DFT results

With PET-MAD-S 1.6+D3(BJ) (machine-learned potential), we obtain for InBiSb2S3Te3 (Pm) (remark: without LO-TO splitting) an ω_max(Γ) of 253 cm-1.
Calculations on triclinic CH₃N₃O₂Se (P1̄) (at 8 gigapascals) with HSE06+D3(BJ) yield a calculated bandgap energy of 4.81 eV.
With rVV10, we obtain for hexagonal FeCo₃Ni₃ (P6₃/m) (-3.6% biaxial strain in (0001), no Poisson relaxation) a DOS near EF (about ±0.4 eV) of 0.820 states/eV per atom, a DOS spin polarization near EF of -32.24 % and a max. atomic spin moment ms of 2.499 μ_B.
With BEEF-vdW, we obtain for C10H8N2 (P21/c) (at 1.5 GPa) an atomic volume of 10.2 A^3/atom. As measured, C10H8N2 (P21/c) at ambient pressure has a volume of 10.67 Å³/atom (100 K, diffraction).